DFT results

Formula, Symmetry, System, Functional, Remark, Result, experiment
LuPo, P63/mmc, -, DFT (PBEsol), -, bulk modulus 57 GPa, -
SnMgSSe, -, "2D form, biaxial strain ε∥ = +0.75%", DFT (r2SCAN), doubtful, ionization energy 5.96 eV, -
MgHg₅S₂Te₄, No. 156, -, TM, -, formation energy -0.18 eV per atom, -
Na₂AlFeO₄, No. 10, -, MACE-MPA-0 (machine-learned potential), -, elastic Debye temperature 662.6 K, -
Rh3Cu5, I-4m2, -, PET-OMat-S (machine-learned potential), -, bulk modulus 169 GPa, -
N, No. 20, under an applied pressure of 1.5 GPa, r²SCAN+D3(BJ), -, median energy of the optical transitions 11.47 eV, -
GaAsO₃, No. 160, -, PBEsol0+SOC, -, calculated band gap 5.38 eV, -
MnAl₆Ge₂, No. 189, with the lattice vectors of MnAl₆Sn₂, PBEsol+DMFT, -, largest lasting moment of a d shell in the paramagnet 0.682 μB; largest instantaneous moment of a d shell 1.996 μB; mass enhancement of the quasiparticles 1.809, -
TcF6, R-3, at 2 GPa, r²SCAN+D3(BJ), -, lattice constant a 4.750 Å; lattice constant c 13.10 Å; density 4.123 g/cm³; mean distance to the nearest neighbour 1.822 Å; shortest distance from Tc to its first shell of neighbours 1.822 Å; longest distance from Tc to its first shell of neighbours 1.822 Å, TcF6 (Im-3m) at ambient pressure: density 3 g/cm³
CrGe₂F₆, No. 2, -, evGW0@r²SCAN, -, calculated band gap 4.41 eV, -
C₆HI₂N₃O₆, No. 5, under an applied pressure of 1.5 GPa, rVV10, -, volume 13.8 Å³ per atom, -
WPd₃, No. 221, -, hybrid DFT (HSE06), -, calculated band gap 0.00 eV, -
NiAgSn₂, No. 11, "ε_[010] = -3%, uniaxial", HSE12, -, calculated band gap 0.00 eV, -
CaMg₂Ir, No. 63, under biaxial strain of +0.5% in the (001) plane, SCAN+rVV10, -, calculated band gap 0.00 eV, -
Sr₂STe, No. 129, -, hybrid DFT (HSE06), -, calculated smallest direct gap 2.792 eV; hole mass (harmonic mean over directions) 0.634 m_e, -
C₁₀F₈, No. 14, -, rVV10, -, volume 12.0 Å³ per atom, "volume 11.76 Å³/atom (100 K, diffraction)"
CdScRhPt, No. 216, -, DFT (PBEsol), -, lowest optical phonon at the zone centre (negative if imaginary) 124.8 cm⁻¹, -
Zn₂InAl₃O₈, No. 8, -, DFT (r2SCAN), doubtful, hole mass (harmonic mean over directions) 2.047 m_e, -
Fe₂BiNbO₆, No. 146, -, rev-vdW-DF2, -, magnetic moment 0.80 μB per atom, -
Ga4Al2AsSb5, C2, -0.5% biaxial strain in the (001) plane, hybrid DFT (HSE06), -, volume 27.7 Å³ per atom, -
SrIn₂SnO₆, No. 148, -, hybrid DFT (HSE06), -, calculated smallest direct gap 3.918 eV, -
InAuSb, No. 216, -, DFT (PBEsol), -, formation energy -0.07 eV per atom, -
MnPt₂Sb, No. 139, -, DFT (PBEsol), -, density 14.61 g/cm³; mean distance to the nearest neighbour 2.821 Å; lattice constant a 3.989 Å; lattice constant c 8.096 Å; mean distance from the Pt site to its 12 nearest neighbours 2.835 Å, -
Mg₄ZnHgAs₄, No. 156, "ε_[0001] = -4.5%, uniaxial", HSEsol, -, calculated band gap 0.54 eV, -